Calculated properties

LDA gives ψ-Au3In2 an average DOS within approximately ±0.2 eV of the Fermi level of 0.293 states/eV per atom. GGA-PBE predicts that WMo3N4 in No. 164 (-1% biaxial strain in the (0001) plane) has an atomic volume of 10.0 Å^3/atom. LDA predicts that Sb2STe2 in R3m (+1% biaxial strain in the (0001) plane, other dimensions held) has a total energy per atom referenced to zero strain of 2.111 meV atom⁻¹ and an average of the two in-plane principal stresses (tension taken as positive) of 1.180 GPa. r²SCAN gives Ge2Hf3C3Sn2 in No. 160 an average DOS within approximately ±0.2 eV of the Fermi level of 0.255 states/eV per atom. GGA-PBE gives NaAg2PS4 in No. 113 (remark: doubtful: it includes the strain energy of another functional's geometry) a total-energy difference E − E(ordered I-42m) of 44.04 meV atom⁻¹. PET-OMat-S (machine-learned potential) predicts that PdNiTe2Se2 in No. 10 has a formation enthalpy of -0.27 eV atom⁻¹. As measured, TiCu (P4/mmm) has a volume of 14.08 Å³/atom (diffraction). EAM (force field) gives TiCu in No. 187 (remark: doubtful: it relaxed to a cell whose proportions differ from the given one's by over 8%) an atomic volume of 15.1 Å^3/atom. GGA-PBE predicts that Cd2SSe in No. 156 (at 10 GPa) has a cell length a of 4.147 angstrom, a unit-cell edge length c of 18.88 angstrom, a volumetric mass density of 5.950 g/cc, an avg. NN distance r_NN of 2.493 angstrom and an average first-shell bond length around the Cd site of 2.534 angstrom. GGA-PBE gives Tl2PbSnI6 in No. 123 an atomic volume of 49.9 Å^3/atom. When BaSnGe3O9 (P-6c2) is measured, the volume is 15.04 Å³/atom (diffraction). PET-MAD-S 1.6 (machine-learned potential) predicts that BaSnGe3O9 in No. 188 has an atomic volume of 15.3 Å^3/atom. GGA-PBEsol predicts that HfTi7N8 in No. 10 (-0.5% biaxial strain in the (100) plane) has a cell length a of 5.221 angstrom, a unit-cell parameter b of 2.989 angstrom, a unit-cell edge length c of 9.909 angstrom, a volumetric mass density of 6.821 g/cc, an avg. NN distance r_NN of 2.099 angstrom and a shortest Ti nearest-neighbour distance of 2.084 angstrom. r2SCAN+SOC predicts that ThCN in No. 12 (+1% biaxial strain in the (100) plane) has a calculated E_gap of 1.96 eV. Experimentally, InN (P63mc) has a Vickers hardness of 11.2 GPa and a Debye temperature of 660 K (calorimetric, fit over narrow temperature range, heat capacity Debye fit). Experimentally, InN (P63mc) has a C44 of 55 GPa (film, grazing-incidence inelastic x-ray scattering). GGA-PBE predicts that InN (indium nitride) (remark: doubtful) has a stiffness matrix element C44 of 45.51 GPa, a Poisson's ratio (Voigt–Reuss–Hill average) of 0.314, an empirically estimated Vickers hardness of 7.788 GPa, a speed of sound (longitudinal, polycrystalline) of 5.345 km s⁻¹, a transverse wave speed c_T in a polycrystalline solid of 2.786 km s⁻¹ and a θ_D^el of 367.6 K. PBE+D3(BJ) gives 3R-MoSSe in No. 160 (+2% uniaxial strain along [11-20]) a lowest zone-center optical phonon frequency (negative if imaginary) of 204.3 cm-1. GGA-PBE gives CuZn4 in No. 12 (+3% uniaxial strain along [100]) a cell length a of 17.14 angstrom, a unit-cell parameter b of 2.726 angstrom, a unit-cell edge length c of 6.400 angstrom, a volumetric mass density of 7.569 g/cc, an avg. NN distance r_NN of 2.626 angstrom and a shortest Cu nearest-neighbour distance of 2.621 angstrom. rSCAN gives YSc6InN8 in No. 12 (remark: doubtful: it includes the strain energy of another functional's geometry) a formation enthalpy of -1.87 eV atom⁻¹. GGA-PBEsol predicts that a sheet of FeS (on the lattice of FeSe) (remark: doubtful) has a lowest zone-center optical phonon frequency (negative if imaginary) of 257.5 cm-1. GGA-PBE predicts that orthorhombic lanthanum tantalate (-3.6% biaxial strain in the (001) plane, other dimensions held) has a calculated direct band gap of 3.524 eV. BLYP gives TiNbSi4 in No. 38 a calculated E_gap of 0.00 eV. As measured, MnSi (P213) has a formation enthalpy of -58.62 kJ/mol. GGA-PBE predicts that B20 manganese monosilicide (remark: doubtful: it includes the strain energy of another functional's geometry) has a formation enthalpy of -0.47 eV atom⁻¹. In the lab, HfTiO4 (orthorhombic alpha-PbO2 type, disordered, Pbcn) shows a formation enthalpy of -2034 kJ/mol (powder, 298 K, oxide-melt solution calorimetry with tabulated oxide enthalpies). GGA-PBE predicts that HfTiO4 (hafnium titanate) in No. 115 has a formation enthalpy of -3.16 eV atom⁻¹. r²SCAN predicts that ZrC (zirconium carbide) in No. 194 (at 10 GPa) has a calculated E_gap of 0.00 eV. PET-OMAD-S+D3(BJ) (machine-learned potential) gives AgI in Fm-3m (+1.6% biaxial strain in the (001) plane, other dimensions held) a total energy per atom referenced to zero strain of 5.005 meV atom⁻¹ and an average of the two in-plane principal stresses (tension taken as positive) of 1.853 GPa. GGA-PBEsol gives Mg2InAl3O8 in No. 8 a cell length a of 16.77 angstrom, a unit-cell parameter b of 3.176 angstrom, a unit-cell edge length c of 5.536 angstrom, a volumetric mass density of 4.223 g/cc, an avg. NN distance r_NN of 1.909 angstrom and a lattice angle β of the conventional cell of 96.66 °.